Computed values

crystal & symmetry & case & functional & remark & result & observed \\
\hline
Al5PAs4 & I-4, #82 & biaxial ε∥ = -4.5%, (001) plane & GFN1-xTB (tight binding) & without LO-TO splitting & highest zone-center phonon 435 cm⁻¹ & - \\
PtMoTe4 (platinum molybdenum telluride) & P-3m1, #164 & - & DFT (r2SCAN) & doubtful & density of states within about 0.2 eV of the Fermi level 0.488 states/eV per atom & - \\
CoFe & C2/m & - & DFT (PBE) & - & formation energy -0.02 eV per atom & - \\
ReMoTe4 & Pm & - & DFT (PBE) & - & density of states within about 0.4 eV of the Fermi level 0.484 states/eV per atom & - \\
MoSSe & P63mc & - & LDA (VWN) & - & computed band gap 0.62 eV & MoSSe (P3m1): optical gap = 1.78 eV (film, 1 layer, 0 K, photoluminescence of the neutral exciton) \\
InSc2AlN4 & P-4m2 & -0.75% uniaxial strain along [100] & DFT (PBE) & - & lattice constant c 9.557 Å; density 4.304 g/cm³; mean distance to the nearest neighbour 2.055 Å; shortest distance from Al to its first shell of neighbours 1.962 Å; longest distance from Al to its first shell of neighbours 1.969 Å; mean transverse strain 0.268 % & - \\
3R-niobium disulfide & R3m, #160 & - & PBE+D3(BJ) & doubtful & resistivity times mean free path, ρλ (along c) 74.34 10⁻¹⁶ Ω m² & - \\
antimony selenide & Pnma, #62 & ε_[010] = +2%, uniaxial & DFT-LDA & - & hole mass (harmonic mean over directions) 0.359 m_e & - \\
TiMo2C3 (titanium molybdenum carbide) & P-6m2, #187 & biaxial ε∥ = +4.5%, (0001) plane & LDA (VWN) & - & computed band gap 0.00 eV & - \\
rhombohedral cesium germanium iodide & - & - & GW (G0W0@PBE) & - & computed band gap 1.63 eV & band gap = 1.6 eV \\
LaAu intermetallic & Cmcm, #63 & - & vdW-DF2 & - & volume 30.2 Å³ per atom & - \\
monoclinic tungsten trioxide & P2_1/c, #14 & ε_[010] = -2%, uniaxial & DFT-LDA & - & computed band gap 1.31 eV & unstrained WO3 (P21/c): band gap = 2.75 eV (crystalline) \\
IrPt2PdSi4 & Pm & - & DFT (PBE) & - & density of states within about 0.2 eV of the Fermi level 0.245 states/eV per atom & - \\
WTeMo2O12 & P4 & - & DFT (r2SCAN) & - & computed band gap 1.00 eV & - \\
GaAlN2 (gallium aluminum nitride) & P3m1, #156 & biaxial ε∥ = -2%, (0001) plane & DFT (r2SCAN) & - & volume 10.6 Å³ per atom & - \\
CaGd2Cu13Tl2 & R-3m & - & PBE+U & - & largest spin moment on one atom 6.980 μB & - \\
InGaAs2 & Cm & - & DFT (PBEsol) & - & volume 25.5 Å³ per atom & - \\
CuZn3O4 (copper zinc oxide) & Imm2, #44 & - & DFT (PBEsol) & doubtful & density of states within about 0.2 eV of the Fermi level 0.140 states/eV per atom; spin polarisation near the Fermi level -94.80 % & - \\
L10 TiGa & - & ε_[001] = +1.2%, uniaxial & DFT (PBE) & - & lattice constant a 2.804 Å; lattice constant c 4.020 Å; density 6.178 g/cm³; mean distance to the nearest neighbour 2.804 Å; shortest distance from Ti to its first shell of neighbours 2.804 Å; longest distance from Ti to its first shell of neighbours 2.823 Å & - \\
BaNi2GeSi & I4mm & - & DFT (PBE) & - & formation energy -0.48 eV per atom & - \\
SnZnS2 (tin zinc sulfide) & P-6m2, #187 & - & r²SCAN+rVV10+SOC & - & volume 27.4 Å³ per atom & - \\
WS2 & P63/mmc & -0.5% biaxial strain in the (0001) plane & DFT-LDA & - & computed smallest direct gap 1.880 eV & WS2 (P63/mmc): smallest direct gap = 1.97 eV (roughly, as the A exciton's energy, at an unstated temperature, by spectroscopic ellipsometry, on exfoliated multilayer flakes) \\
CeRu2Si2 & I4/mmm & -3% biaxial strain in the (100) plane & DFT (PBEsol) & - & magnetic moment 0.00 μB per atom & - \\
B3As2Sb & Imm2, #44 & Cm ordering & DFT (PBE) & - & lattice constant a 3.513 Å; lattice constant b 10.54 Å; lattice constant c 4.977 Å; density 5.478 g/cm³; mean distance to the nearest neighbour 2.112 Å & - \\